DFT results

rigid-ion Morse (force field) run on Sn3GeO8 (space group Pmmm) (remark: without LO-TO splitting) finished: ω_max(Γ) = 904 cm^-1
HISS run on Ba2ScO3 (space group No. 71), +1.5% axial strain in the [001] direction finished: density of states within about 0.2 eV of the Fermi energy = 0.104 states/eV per atom, strain energy = 1.662 meV/atom, σ (uniaxial, tension positive) = 1.906 GPa
PBEsol run on Ir6Zn3ZrAl2 (space group No. 71), +0.75% biaxial strain parallel to (100) finished: min. optical phonon freq. at Γ (imag. as negative) = 84.14 cm^-1
PET-OMat-S (machine-learned potential) run on CaTi2Pt2 (space group No. 139) finished: c44 = 34.14 GPa, Poisson's ratio ν_H in the Hill approximation = 0.352, longitudinal wave velocity of the polycrystalline aggregate = 4.261 km/s, transverse elastic wave velocity in the polycrystal = 2.035 km/s, Debye temperature Θ_D from the average sound velocity = 249.4 K
r2SCAN run on Ga (space group No. 166) finished: cell volume per atom = 22 Å^3/atom; vs measured: Ga (Cmcm): volume 18.63 Å³/atom (220 K, diffraction)
r2SCAN run on ilmenite-type LiNbO3 finished: ⟨ε_∞⟩ = 4.153, orientationally averaged refractive index in the long-wavelength limit = 2.038, Δn (n_e − n_o) = -0.388; vs measured: LiNbO3 (R3c): electronic permittivity 4.5 (single crystal, at 1060 nm, square of refractive index at 1.06 um), refractive index 2.21 (at 1550 nm), size of the birefringence 0.0898 (single crystal, at 650 nm)
r2SCAN run on B5N4P (space group No. 82) finished: E_f = -0.8 eV per atom
PBEsol run on Sc3RhNi2 (space group No. 123) finished: density of states within about 0.2 eV of the Fermi energy = 0.578 states/eV per atom, ħω_p (directional average) = 5.389 eV, ħω_p,ab = 5.102 eV, ħω_p,c = 5.920 eV, (ρλ)_avg over directions = 9.679 10⁻¹⁶ Ω m², ρλ perpendicular to the c-axis = 10.27 10⁻¹⁶ Ω m²
r²SCAN+D3(BJ)-ATM run on KBiTi2O6 (space group No. 99) finished: cell volume per atom = 12 Å^3/atom
MACE-MPA-0 (machine-learned potential) run on Mg2Rh4ZnSi (space group No. 123) (remark: without LO-TO splitting) finished: ω_max(Γ) = 343 cm^-1
PBEsol run on Mg2LiGaS4 (space group No. 121) finished: cell volume per atom = 21 Å^3/atom
WC run on BaAuSn (space group P-6m2) finished: density of states within about 0.2 eV of the Fermi energy = 0.675 states/eV per atom, average v_F = 4.268 10⁵ m/s
PBEsol+DMFT run on Mn3CrRu4 (space group No. 229) finished: highest long-lived on-site d-electron moment in the paramagnetic (PM) phase = 3.046 Bohr magnetons, maximum instantaneous local moment of a d shell = 3.341 Bohr magnetons
HSE06 run on MgHfF6 (space group No. 148) finished: compression modulus = 72 GPa
PBEsol run on CaZn3SSe3 (space group No. 156) finished: E_f = -0.9 eV per atom
PET-OMAD-S (machine-learned potential) run on BiInTe3 (space group No. 11) finished: E_f = -0.2 eV per atom